Mg14SiSb (space group Amm2, #38)
functional: DFT (PBE)
density ρ: 2.278 g/cc
average distance from each atom to its closest neighbor: 3.090 angstrom
cell length a: 10.18 angstrom
b lattice parameter: 6.426 angstrom
c lattice constant: 10.93 angstrom
mean distance between the antimony site and the 12 closest atoms: 3.156 angstrom

ordered Si0.5Ge0.5 (space group P-6m2, #187), ε = +1.6% along [11-20], all other strain components zero
functional: GFN1-xTB (tight binding)
remark: without LO-TO splitting
ω_max(Γ): 421 cm⁻¹
expt.: Si0.5Ge0.5 (diamond-type random alloy, Fd-3m): highest zone-centre phonon 490 cm⁻¹ (film, 300 K, Raman scattering)

cobalt platinum nickel germanide (Co2PtNiGe8) (space group C2/m, #12), (001)-plane biaxial strain: +1.6%
functional: PET-OMat-S (machine-learned potential)
average volume per atom: 16 Å3/atom

Hg3S2Se (space group P3m1, #156)
functional: Stillinger-Weber (force field)
incompressibility: 62 GPa

hafnium zirconium titanium oxide (Hf2ZrTiO8) (space group Cm, #8), ε = +3% along [001], all other strain components zero
functional: DFT (PBE)
theoretical bandgap: 2.8 eV

ZnGeN2 (space group P21/c, #14), uniaxial strain ε = -1% along [100]
functional: HSE06@PBE
theoretical bandgap: 2.8 eV
expt.: unstrained ZnGeN2 (Pna21): band gap 3.3 eV (approximate value)

lithium silver aluminum oxide (Li2AgAl3O6) (space group C2/m, #12)
functional: PBE0@PBE
theoretical bandgap: 4.9 eV

iron nickel boride (FeNiB2) (space group Amm2, #38), (001)-plane biaxial strain: -1%
functional: DFT (PBEsol)
distance from iron to the furthest atom in its first coordination sphere: 2.108 angstrom
εzz (z normal to the (001) plane): 0.793 %

cobalt tin sulfide (CoSnS3) (space group R3c, #161), NM calculation
functional: DFT (PBE)
theoretical bandgap: 0.0 eV

GaSe (space group P-6m2)
functional: revPBE+D3
average volume per atom: 26 Å3/atom
expt.: volume 24.14 Å³/atom (diffraction)

cadmium telluride (CdTe)
functional: r2SCAN+rVV10
remark: doubtful: it includes the strain energy of another functional's geometry
energy difference ΔE with respect to the wurtzite phase: -3.11 meV per atom

AlGaB2N4 (space group Cm, #8), uniaxial strain ε = +3% along [001]
functional: GW (G0W0@PBEsol)
theoretical bandgap: 5.0 eV